1. α-SnSe (space group Pnma), -0.8% uniaxial strain along [100]: r2SCAN+rVV10 lattice parameter along the a axis 11.48 Å, unit-cell parameter b 4.124 Å, c lattice constant 4.592 Å, density 6.038 g/cc, average nearest-neighbor distance 2.752 Å, shortest bond length from Se to its first coordination sphere 2.752 Å [observed: SnSe (alpha-SnSe, GeS type, orthorhombic Pnma): a = 11.502, b = 4.153, c = 4.443 Å (Pnma setting, powder x-ray diffraction, on the paper's own axes); unstrained SnSe (orthorhombic, Pnma): density = 6.18 g/cm³]
2. Hg3ZnSe4 (space group I-42m): Stillinger-Weber (force field) atomic volume 26.7 Å3/atom
3. Sn4Se3Te (space group R-3m), on the lattice of Pb4Se3Te: r²SCAN minimum optical phonon frequency ω_min at the Γ point (imaginary modes negative) -80.84 cm⁻¹
4. AsVO4 (space group I41/amd): PBEsol average electron effective mass 0.76 m0
5. perovskite YRuO3, +2.4% biaxial strain in the (010) plane, other dimensions held: MACE-MPA-0 (machine-learned potential) (remark: without LO-TO splitting) maximum zone-center phonon frequency (no LO-TO splitting) 476 cm⁻¹
6. NbPt2 (space group Immm), +3% uniaxial strain along [010]: optB86b-vdW DOS within ~0.2 eV of EF 0.554 states/eV per atom, Fermi velocity averaged over the Fermi surface 6.211 10⁵ m/s, elastic strain energy 9.681 meV/atom, σ (uniaxial, tension positive) 6.681 GPa
7. TlScF6 (space group R-3), at 5 GPa: LDA minimum optical phonon frequency ω_min at the Γ point (imaginary modes negative) 40.30 cm⁻¹
8. NbWMoO9 (space group P3m1): PET-OMat-S (machine-learned potential) (remark: without LO-TO splitting) maximum zone-center phonon frequency (no LO-TO splitting) 939 cm⁻¹
9. HfSeHI (space group Cm): rVV10 atomic volume 21.1 Å3/atom
10. SrB2ZrS3O3 (space group P1): PBEsol bulk modulus B0 62 GPa
11. ZnO2 (space group Pa-3), +1% biaxial strain in the (110) plane: PBEsol elastic strain energy 1.541 meV/atom, average in-plane normal stress (+ tensile, − compressive) 2.551 GPa
12. MgLa2 (space group I4/mmm): r²SCAN formation enthalpy -0.07 eV/atom
13. chalcopyrite CuInS2, +3% biaxial strain in the (001) plane: PET-MAD-S 1.6 (machine-learned potential) lattice thermal conductivity (κxx + κyy + κzz)/3 at 300 K 5.957 W/m·K, lattice thermal conductivity perpendicular to the c axis at 300 K 5.993 W/m·K, lattice thermal conductivity in the c direction at 300 K 5.886 W/m·K, isotopically pure lattice thermal conductivity κ_pure at 300 K, averaged over x, y and z 5.973 W/m·K [observed: unstrained CuInS2 (chalcopyrite, I-42d): thermal conductivity = 0.037 W/(cm K)]
14. RbKAuAs (space group Ama2), at 6 GPa: r2SCAN+D4 atomic volume 25.9 Å3/atom
15. SrAg2Se2 (space group R-3m): BLYP formation enthalpy -0.93 eV/atom
16. MgHgSn2As2P2 (space group C2): LDA alloy formation enthalpy from the I-4 parent compounds MgHgSn2As4 and MgHgSn2P4 2.672 meV/atom